## Ag (silver), (111) plane strained biaxially by +0.75%
EAM (force field) results
atomic volume: 17 Å³/atom
experiment: unstrained Ag (Fm-3m): volume 17.06 Å³/atom (diffraction)

## CIn2S (space group I-42d)
PBEsol+D3 results
atomic volume: 20 Å³/atom

## F3GaV (space group Pm-3m)
GGA-PBEsol results
atomic volume: 14 Å³/atom

## SrRh2SiGe (space group Fmm2), Fmm2 order
MACE-MPA-0 (machine-learned potential) results
atomic volume: 19 Å³/atom

## NiTiO3 (space group R32), R32 order with 75% unlike pairs
GGA-PBEsol results
atomic volume: 10 Å³/atom
experiment: NiTiO3 (R-3): volume 10.08 Å³/atom (diffraction)

## CdSe (cadmium selenide) (space group R3m)
PET-MAD-S 1.6 (machine-learned potential) results
atomic volume: 29 Å³/atom
experiment: CdSe (P63mc): volume 28.05 Å³/atom (diffraction)

## Zn3N2 (zinc nitride) (space group Fmmm), -1.2% [001] uniaxial strain
r2SCAN meta-GGA results
atomic volume: 12 Å³/atom

## ZrRu3N4 (space group Cmmm), at 6 GPa
MACE-MPA-0 (machine-learned potential) results
atomic volume: 10 Å³/atom

## C12H12Br2Cl2CuN2 (space group P-1), (001) plane strained biaxially by +3%
HSE06+D3 results
atomic volume: 13 Å³/atom
experiment: unstrained C12H12Br2Cl2CuN2 (P-1): volume 12.40 Å³/atom (111 K, diffraction)

## Co2Ni3Pt2 (space group R-3m)
r2SCAN meta-GGA results
atomic volume: 12 Å³/atom

## Ga5P3As2 (space group C2)
r2SCAN meta-GGA results
atomic volume: 21 Å³/atom

## CoPtNi6Si8 (space group Pm)
GGA-PBEsol results
atomic volume: 12 Å³/atom